Calculated properties

r²SCAN+rVV10 predicts that CsCd(NO2)3 (R3, No. 146) has a density ρ of 4.05 g/cm³, an E_hull (compound itself excluded from the hull) of 98 meV/atom and a cohesive energy of 3.83 eV/atom.
r²SCAN+rVV10 gives Bi2Se (P-3m1, No. 164) a density ρ of 8.87 g/cm³, an E_hull (compound itself excluded from the hull) of 58 meV/atom, a cohesive energy of 2.78 eV/atom and a N(EF) of 0.47 per eV per atom.
r²SCAN+U predicts that NiGe(BO3)2 (R-3) has a density ρ of 4.82 g/cm³ and an E_hull (compound itself excluded from the hull) of -12 meV/atom.
DFT-r2SCAN gives CsCl-type ScCd (spin-restricted) a density ρ of 5.99 g/cm³, a cohesive energy of 2.87 eV/atom and a N(EF) of 0.804 per eV per atom.
Measurements on CaZnOS (P63mc) find a density of 3.66 g/cm³ (hexagonal, calculated from lattice parameters). DFT-r2SCAN predicts that CaZnOS (P63mc, No. 186) has a density ρ of 3.70 g/cm³, an E_hull (compound itself excluded from the hull) of 8 meV/atom and a cohesive energy of 4.42 eV/atom.
DFT-r2SCAN predicts that BiHf15N8 (Imm2) has a density ρ of 13.21 g/cm³, an E_hull (compound itself excluded from the hull) of 202 meV/atom, a cohesive energy of 6.84 eV/atom and a N(EF) of 0.49 per eV per atom.
DFT-r2SCAN predicts that Be2SnSiP4 (I-4, No. 82) has a density ρ of 3.28 g/cm³, an E_hull (compound itself excluded from the hull) of 18 meV/atom and a cohesive energy of 3.99 eV/atom.
DFT-r2SCAN gives Sc2Al (P63/mmc, No. 194) a density ρ of 3.04 g/cm³, an E_hull (compound itself excluded from the hull) of -20 meV/atom, a cohesive energy of 4.26 eV/atom and a N(EF) of 0.90 per eV per atom.
DFT-r2SCAN predicts that Ba2Ni2Rh (R-3m, No. 166) has a density ρ of 5.59 g/cm³ and a cohesive energy of 3.89 eV/atom.
DFT-r2SCAN gives Co7Pt (P-6m2, No. 187) a density ρ of 11.10 g/cm³, an E_hull (compound itself excluded from the hull) of 43 meV/atom, a cohesive energy of 4.86 eV/atom and a N(EF) of 0.76 per eV per atom.
DFT-r2SCAN predicts that CuAu-ordered InGaSb2 (P-4m2) has a density ρ of 5.56 g/cm³, an E_hull (compound itself excluded from the hull) of 18 meV/atom, a cohesive energy of 2.81 eV/atom and a N(EF) of 0.00 per eV per atom.
DFT-r2SCAN gives Hf6Ni7Ga16 (Fm-3m, No. 225) a density ρ of 10.12 g/cm³, an E_hull (compound itself excluded from the hull) of 42 meV/atom, a cohesive energy of 4.49 eV/atom and a N(EF) of 0.30 per eV per atom.
Experimentally, Y2O3 (Ia-3) has a cohesive energy of 7.21 eV per atom (with the zero-point motion left in, extrapolated to 0 K, from enthalpies of formation and atomisation). Experimentally, Y2O3 (cubic, Ia-3) has a density of 5 g/cm³. DFT-r2SCAN predicts that cubic Y2O3 (spin-restricted) has a density ρ of 5.02 g/cm³ and a cohesive energy of 7.22 eV/atom.
DFT-r2SCAN predicts that GdCoSi2 (Amm2, No. 38) has a density ρ of 6.79 g/cm³, a cohesive energy of 5.08 eV/atom and a N(EF) of 0.53 per eV per atom.
DFT-r2SCAN predicts that LaRh2B2N (I4/mmm, No. 139) has a density ρ of 8.36 g/cm³, an E_hull (compound itself excluded from the hull) of -32 meV/atom, a cohesive energy of 6.39 eV/atom and a N(EF) of 0.15 per eV per atom.
r²SCAN+rVV10 gives LiTi5Te10 (P-1, No. 2) a density ρ of 5.91 g/cm³, an E_hull (compound itself excluded from the hull) of 1 meV/atom, a cohesive energy of 4.07 eV/atom and a N(EF) of 0.51 per eV per atom.
Experimentally, SrAl4O7 (β, orthorhombic, Cmme) has a density of 4.84 g/cm³ (single crystal, X-ray density, phase prepared at high pressure). DFT-r2SCAN predicts that SrAl4O7 (C2/c, No. 15) has a density ρ of 3.25 g/cm³, an E_hull (compound itself excluded from the hull) of 13 meV/atom and a cohesive energy of 6.32 eV/atom.
As measured, Ti3AlC2 (P63/mmc) has a density of 4.2 g/cm³ (312 MAX phase). DFT-r2SCAN gives Ti3AlC2 (P63/mmc, No. 194) a density ρ of 4.25 g/cm³, a cohesive energy of 6.36 eV/atom and a N(EF) of 0.279 per eV per atom.
r²SCAN+rVV10 gives CsAuSnSe3 (C2/m, No. 12) a density ρ of 5.71 g/cm³, an E_hull (compound itself excluded from the hull) of 18 meV/atom and a cohesive energy of 3.38 eV/atom.
DFT-r2SCAN gives CuZn2AlSe4 (I-4, No. 82) a density ρ of 5.04 g/cm³, an E_hull (compound itself excluded from the hull) of 2 meV/atom and a cohesive energy of 3.37 eV/atom.
DFT-r2SCAN predicts that Li5NbO5 (C2/m, No. 12) has a density ρ of 3.24 g/cm³, an E_hull (compound itself excluded from the hull) of 10 meV/atom and a cohesive energy of 5.03 eV/atom.
r²SCAN+rVV10 gives Tl4Sb (P4/mcc, No. 124) a density ρ of 10.20 g/cm³, an E_hull (compound itself excluded from the hull) of 72 meV/atom, a cohesive energy of 2.40 eV/atom and a N(EF) of 0.58 per eV per atom.
DFT-r2SCAN gives Zn15FeHf16O48 (P1, No. 1) a density ρ of 8.24 g/cm³, an E_hull (compound itself excluded from the hull) of 72 meV/atom and a cohesive energy of 6.17 eV/atom.
DFT-r2SCAN predicts that Ag2MnGeTe4 (I-4, No. 82) has a density ρ of 5.65 g/cm³, an E_hull (compound itself excluded from the hull) of -3 meV/atom and a cohesive energy of 2.96 eV/atom.